Simulation summary

Within HSE06, Mg4Zn4S7Se [P3m1] (+3% biaxial strain in the (10-10) plane) is found to have a calculated band gap of 2.71 eV.

Cr3CuPt4 [P4/mmm] was studied in PBEsol+DMFT (remark: not the ground state), where its calculated band gap equals 0.00 eV.

Within HSE06, Ba2BiLaO6 [R-3] is found to have a calculated band gap of 3.78 eV. In the lab, Ba2BiLaO6 (monoclinic double perovskite, C2/m) shows an optical gap of 1.77 eV (powder, diffuse reflectance).

Within B3LYP, As2BiGaSe2Te4 [Pm] (remark: doubtful) is found to have a calculated band gap of 0.64 eV.

Within r2SCAN+D4, C11H7N [P21] (remark: doubtful: the cell isn't fully relaxed) is found to have a calculated band gap of 2.76 eV.

Within DD-RSH-CAM, BrLiO2 [Cmcm] (in the LiO2Cl lattice) is found to have a calculated band gap of 4.66 eV.

Cs2PbF2Br4 [C2/m] (on the lattice of Cs2SnF2Br4) was studied in HSE06, where its calculated band gap equals 2.39 eV.

Within sX-LDA, GeSi3Sr2Zn4 [P-4m2] ((001)-plane biaxial strain: +2%) is found to have a calculated band gap of 0.00 eV.

CoFe2Ge [F-43m] ((110)-plane biaxial strain: -1%) was studied in PBEsol+DMFT, where its calculated band gap equals 0.00 eV.

CsHgNO3Cl2 [P63/mmc] was studied in WC, where its calculated band gap equals 2.78 eV. Experimentally, it has a band gap of 3.1 eV.

Within LDA, O6SbSc2Ti [R3] (remark: doubtful: the gap is so narrow that the bands may be crossed or inverted) is found to have a calculated band gap of 0.13 eV.

NiCo3 [P4/nmm] was studied in PBEsol, where its calculated band gap equals 0.00 eV.

KCO2H [Cmcm] was studied in r2SCANh, where its calculated band gap equals 5.79 eV.

Fr3RbBrCl3 [Amm2] (on the lattice of Fr3KBrCl3) was studied in HSE06, where its calculated band gap equals 5.33 eV.

Within PBEsol, CrPt3Ti4 [P4/mmm] (in the Ti4CrNi3 lattice) is found to have a calculated band gap of 0.00 eV.

Within LDA, MgZnMo2N4 [P-3m1] is found to have a calculated band gap of 0.65 eV.

CInLu3 [Pm-3m] ((110)-plane biaxial strain: -0.8%) was studied in r2SCAN, where its calculated band gap equals 0.00 eV.

Within mBJ, Ba3MgSe9Ta2 [P-3m1] is found to have a calculated band gap of 0.41 eV.

Within HSE06+D3(BJ), C3HClTe3 [P21/c] (pressure: 6 GPa) (remark: doubtful: the cell isn't fully relaxed) is found to have a calculated band gap of 0.84 eV.

Within HSE06, As2Mg2O8Sr [R-3] is found to have a calculated band gap of 5.55 eV.

Within rVV10, HI2Sc [R3m] (+3% shear, axes [1-100] and [0001]) is found to have a calculated band gap of 1.88 eV.

Within TASK, CoNi2Pd [P4/mmm] (on the lattice of CoPt2Pd) is found to have a calculated band gap of 0.00 eV.

CoGe2Ni3Si2 [Amm2] was studied in MS2, where its calculated band gap equals 0.00 eV.

Within HSE03, BCa2Pd6 [Fm-3m] is found to have a calculated band gap of 0.00 eV.